We ran MACE-MPA-0 (machine-learned potential) on Cd2Zn4S3Te3 (space group Cm) (remark: without LO-TO splitting) and found that its highest Γ-point phonon frequency is 268 cm⁻¹. We ran LAK on MoSi2-type Au2Al and found that its calculated band gap is 0.00 eV. Experimentally, Au2Al (phase not stated) has a band gap of 0 eV (metallic, no gap). We ran DFT-PBE on Tm2Co12As7 (space group P-6) and found that its cell parameter a is 9.340 Å and its c lattice constant is 3.704 Å. When TiCo6Ge4Si2 (space group P-6m2) is calculated with DFT-r2SCAN, the cell volume per atom is 12.2 A^3/atom. We ran DFT-PBE on Cu2InGaO4 (space group P-6m2) (-0.75% uniaxial strain along [0001]) and found that its cell volume per atom is 12.8 A^3/atom. We ran DFT-r2SCAN on HfZrTa2O8 (space group Pm) (-1.5% uniaxial strain parallel to [100]) and found that its cell parameter a is 5.312 Å, its lattice constant b is 3.309 Å, its c lattice constant is 7.826 Å, its ρ is 9.555 g/cm3, its mean nearest-neighbor separation is 2.065 Å and its d_min(Hf–first shell) is 2.050 Å. We ran DFT-r2SCAN on TiWO5 (space group Pm) and found that its cell volume per atom is 13.0 A^3/atom. When SiC2 (space group P-3m1) is calculated with GW (G0W0 from PBE), the calculated band gap is 0.88 eV. When BiSbSe2Te (space group R3m) (biaxially strained by -1.5% in the (0001) plane) is calculated with PBE+D3(BJ), the cell parameter a is 4.109 Å, the c lattice constant is 29.23 Å, the ρ is 7.184 g/cm3, the mean nearest-neighbor separation is 2.893 Å, the d_min(Sb–first shell) is 2.810 Å and the maximum first-shell bond length around antimony is 3.125 Å. Experimentally, unstrained BiSbSe2Te (R3m) has a = 4.16, c = 29.41 Å (powder XRD of crushed crystals). When Hg2Sb2Te5 (space group P-3m1) (biaxially strained by +1% in the (0001) plane) is calculated with PBE+D3(BJ) (remark: doubtful), the DOS near E_F (about ±0.2 eV) is 0.241 states/eV per atom and the strain energy per atom is 0.909 meV per atom. When RuCuAl4 (space group P4/mmm) (biaxially strained by +0.75% in the (110) plane) is calculated with DFT-PBEsol, the DOS near E_F (about ±0.2 eV) is 0.351 states/eV per atom, the strain energy per atom is 1.084 meV per atom and the average in-plane normal stress (+ tensile, − compressive) is 1.509 GPa. We ran MACE-MPA-0 (machine-learned potential) on Ag2SnTe3 (space group Cc) and found that its cell volume per atom is 34.4 A^3/atom. We ran DFT-PBE on Mg6BSi2 (space group P-62m) and found that its formation energy from the elements is 0.04 eV/atom. When Pt3Cd3In2 (space group Pmm2) (-0.5% uniaxial strain parallel to [010]) is calculated with MACE-MPA-0 (machine-learned potential), the strain energy per atom is 0.107 meV per atom and the stress along the uniaxial loading direction (positive for tension) is -0.374 GPa. We ran rev-vdW-DF2 on WReS4 (space group P-6m2) (under an applied pressure of 1.5 GPa) and found that its ΔV/V is -3.286 %. When MoSnO4 (space group Cmmm) is calculated with DFT-r2SCAN (remark: doubtful: it includes the strain energy of another functional's geometry), the formation energy from the elements is -1.94 eV/atom. When Fe3CoB4 (space group C222_1) is calculated with DFT-PBE, the total magnetic moment per atom is 0.53 μB/atom. When In2GaN2Sb (space group P3m1) is calculated with DFT-PBEsol (remark: doubtful), the DOS near E_F (about ±0.2 eV) is 0.243 states/eV per atom. When ZnIn2Se4 (space group Ama2) is calculated with SevenNet-0+D3(BJ) (machine-learned potential), the bulk modulus B is 36 GPa. When La2WMoN6 (space group Pmm2) is calculated with SCAN, the DOS near E_F (about ±0.2 eV) is 0.074 states/eV per atom. We ran DFT-PBE on Hf2CN (space group C2) (+1.5% biaxial strain in the (001) plane) and found that its DOS near E_F (about ±0.4 eV) is 0.236 states/eV per atom, its strain energy per atom is 8.686 meV per atom and its average in-plane normal stress (+ tensile, − compressive) is 7.737 GPa. When ScBN2 (space group P3m1) is calculated with optB88-vdW, the hole conductivity effective mass (directional harmonic mean) is 1.125 m₀. When BaSnO3 (space group P63/mmc) is calculated with DFT-PBEsol, the cell volume per atom is 14.6 A^3/atom. In the lab, BaSnO3 (Pm-3m) shows a volume of 13.87 Å³/atom (diffraction). When Sr3CdF8 (space group Pm-3m) is calculated with HSE06@PBE, the calculated band gap is 6.84 eV.